First-principles data

SnSiO4 in C222_1 by SevenNet-0+D3(BJ) (machine-learned potential) -> GH 15.74 GPa, VRH-averaged elastic modulus E 34.08 GPa, highest zone-center phonon frequency of the computed cell 989.8 cm^-1
In3Al2PAs4 in R3m by GGA-PBE -> GH 30.70 GPa, VRH-averaged elastic modulus E 78.10 GPa, elastic modulus C11 102.6 GPa, elastic modulus C12 35.98 GPa, elastic modulus C13 30.48 GPa, elastic modulus C33 114.7 GPa
InScGaAlO6 in Cm by MACE-MPA-0 (machine-learned potential) -> GH 65.16 GPa, VRH-averaged elastic modulus E 169.4 GPa, highest zone-center phonon frequency of the computed cell 728.9 cm^-1, ΔE_mix vs. Cm InGa2AlO6 and Cm InSc2AlO6 -54.65 meV/atom, Voigt-Reuss-Hill Poisson ratio ν_VRH 0.300, longitudinal wave speed cL in a polycrystal 6.889 km/s
Al6P3Sb2As in Pm by PET-MAD-S 1.6 (machine-learned potential) -> GH 37.85 GPa, VRH-averaged elastic modulus E 95.21 GPa, highest zone-center phonon frequency of the computed cell 419.1 cm^-1, ΔE_mix vs. Pm Al2PAs and Pm Al2PSb 15.40 meV/atom, Voigt-Reuss-Hill Poisson ratio ν_VRH 0.258, empirical-model Hv 5.716 GPa
Y6FeCu3 in P-6 by MACE-MPA-0 (machine-learned potential) -> GH 18.94 GPa, VRH-averaged elastic modulus E 50.78 GPa, highest zone-center phonon frequency of the computed cell 265.6 cm^-1, ΔE_mix vs. P63/m Y3Cu2 and P63/m Y3Fe2 4.223 meV/atom, Voigt-Reuss-Hill Poisson ratio ν_VRH 0.341, longitudinal wave speed cL in a polycrystal 3.791 km/s
ScGaO3 in C2/m by MACE-MPA-0 (machine-learned potential) -> GH 68.01 GPa, VRH-averaged elastic modulus E 177.0 GPa, highest zone-center phonon frequency of the computed cell 686.0 cm^-1, Voigt-Reuss-Hill Poisson ratio ν_VRH 0.301, longitudinal wave speed cL in a polycrystal 7.329 km/s, shear sound speed (polycrystalline) 3.908 km/s
NbSiC2 in R3m by PET-MAD-S 1.6 (machine-learned potential) -> GH 96.51 GPa, VRH-averaged elastic modulus E 248.8 GPa, elastic modulus C11 347.6 GPa, elastic modulus C12 72.81 GPa, elastic modulus C13 138.9 GPa, elastic modulus C33 386.8 GPa
Al2InF9 in P-3m1 by GGA-PBEsol -> GH 55.09 GPa, VRH-averaged elastic modulus E 142.5 GPa, highest zone-center phonon frequency of the computed cell 730.7 cm^-1, Voigt-Reuss-Hill Poisson ratio ν_VRH 0.293, longitudinal wave speed cL in a polycrystal 7.380 km/s, shear sound speed (polycrystalline) 3.990 km/s
Si2CGe in I-42d by MACE-MPA-0 (machine-learned potential) -> GH 38.83 GPa, VRH-averaged elastic modulus E 104.7 GPa, elastic modulus C11 149.1 GPa, elastic modulus C12 102.8 GPa, elastic modulus C13 97.31 GPa, elastic modulus C33 140.6 GPa
Al6SbAs4P in Cm by GFN1-xTB (tight binding) -> GH 27.76 GPa, VRH-averaged elastic modulus E 73.43 GPa, highest zone-center phonon frequency of the computed cell 409.3 cm^-1, Voigt-Reuss-Hill Poisson ratio ν_VRH 0.323, empirical-model Hv 4.192 GPa, longitudinal wave speed cL in a polycrystal 5.247 km/s
AlGaH6 in Imma by PET-OMat-S (machine-learned potential) -> GH 28.62 GPa, VRH-averaged elastic modulus E 64.69 GPa, highest zone-center phonon frequency of the computed cell 1823 cm^-1, ΔE_mix vs. Fd-3m AlH3 and Fd-3m GaH3 14.68 meV/atom
TaC in F-43m by PET-MAD-S 1.6 (machine-learned potential) -> GH 79.96 GPa, VRH-averaged elastic modulus E 214.5 GPa, elastic modulus C11 318.8 GPa, elastic modulus C12 178.2 GPa, elastic modulus C44 87.11 GPa [experimental value: TaC (Fm-3m): shear modulus 216 GPa (room-temperature experiment of Brown et al. 1966), Young's modulus 560 GPa]